Computed values

Formula  Symmetry  lab value  Theory  Remark  Result
Cu2TlSb2 (copper thallium antimonide)  I4/mmm  -  r2SCAN  -  theoretical bandgap energy 0.00 eV
hexagonal NiSrO3  -  -  r2SCAN+U, harmonic  -  r2SCAN+U frequency of the lowest zone-center optical mode (imaginary reported as negative) -46 cm⁻¹; r2SCAN+U wavenumber of the highest optical mode at Γ excluding the non-analytical term 679 cm⁻¹; lowest phonon frequency at cell-doubling wave vectors (r2SCAN+U, negative if imaginary) -68 cm⁻¹; largest imaginary phonon frequency (r2SCAN+U, reported as negative, 0 if none) -68 cm⁻¹; phonon ω_max (r2SCAN+U) 690 cm⁻¹
ZnFeO2  Fdd2  -  r2SCAN+U  -  largest site-resolved magnetic moment 3.29 μ_B; μ_0M_s 0.00 T; lowest energy among non-FM spin configurations, referenced to FM -69 meV per magnetic atom
LiScSi2O6  C2/c  -  PBE  -  total magnetic moment per atom 0.00 Bohr magnetons per atom
intermetallic PrCuPb  P63/mmc  -  r2SCAN  4f moments left out  total magnetic moment per atom 0.00 Bohr magnetons per atom
CoNiSi  P-62m  -  PBE  -  volume 10.8 Å3/atom
Ni2O3 (nickel oxide)  C2/m  -  r2SCAN+U  -  largest site-resolved magnetic moment 1.52 μ_B; μ_0M_s 0.49 T; magnitude of the spin polarization at the Fermi level 99 %; lowest energy among non-FM spin configurations, referenced to FM 8.7 meV per magnetic atom
RbLuF4 (rubidium lutetium fluoride)  P21/m  -  PBEsol  -  theoretical smallest direct band-gap energy Eg,dir 6.81 eV
intermetallic KAu4Ga4  I422  -  r2SCAN  -  total magnetic moment per atom 0.00 Bohr magnetons per atom
Ca2ScCAs  Pnma  -  r2SCAN+rVV10  -  density ρ 3.33 g/cm³; cohesive energy of the solid 4.66 eV per atom
NaCoF4 (sodium cobalt fluoride)  Fdd2  -  r2SCAN+U  -  lowest energy among non-FM spin configurations, referenced to FM -40 meV per magnetic atom
LaSnSb4 (lanthanum tin antimonide)  P21/m  -  r2SCAN  -  shear modulus G 20 GPa; E 52 GPa
SrCoTe2O6  P21  -  r2SCAN+U  -  largest site-resolved magnetic moment 2.58 μ_B; μ_0M_s 0.00 T; lowest energy among non-FM spin configurations, referenced to FM -8.2 meV per magnetic atom
KNbS2 (potassium niobium sulfide)  P63/mmc  volume = 19.65 Å³/atom (diffraction)  HSEsol  -  volume 19.2 Å3/atom
intermetallic Co3ZnAl2  P-3m1  -  r2SCAN  -  volume 11.3 Å3/atom
ordered Cs0.5Rb0.5Cl  R-3m  -  r2SCAN  -  density ρ 3.04 g/cm³; energy above the convex hull of competing phases 6 meV/atom; cohesive energy of the solid 3.24 eV per atom
CuCrSe2  R3m  -  r2SCAN+rVV10  -  total magnetic moment per atom 0.00 Bohr magnetons per atom
KAu4In4  I4/m  -  r2SCAN  -  volume 26.2 Å3/atom
intermetallic NaRuSn4  I4/mcm  -  r2SCAN  -  B0 46 GPa
EuPtGaSn  Cmc21  -  r2SCAN  -  density ρ 10.12 g/cm³; energy above the convex hull of competing phases 23 meV/atom; cohesive energy of the solid 4.33 eV per atom; D(EF) 0.52 per eV per atom
FeMn2SbO6  R3  FeMn2SbO6 (ilmenite-type, Fe/Sb disordered, R-3): saturation moment per atom = 0.435 μB (ceramic, 10 K, SQUID magnetometry)  r2SCAN+U  -  total magnetic moment per atom 0.50 Bohr magnetons per atom
MoO3 (molybdenum oxide)  Pm  -  r2SCAN+rVV10  -  total magnetic moment per atom 0.00 Bohr magnetons per atom
PbCu2S2 (lead copper sulfide)  P-3m1  -  r2SCAN+rVV10  -  volume 18.4 Å3/atom
KLiMoO4  P213  -  the Bethe-Salpeter equation (on r2SCAN's bands)  -  BSE-calculated electron–hole binding energy of the lowest-lying spin-singlet exciton 3.258 eV; splitting between the lowest singlet and the lowest bright exciton 319 meV; splitting between the lowest singlet and the first non-dark singlet 319 meV; total oscillator strength density of the lowest-lying bright exciton 0.23 per nm³; lowest bright exciton oscillator strength for optimally polarised light 0.2 per nm³; E(S1) − E(T1) 477.5 meV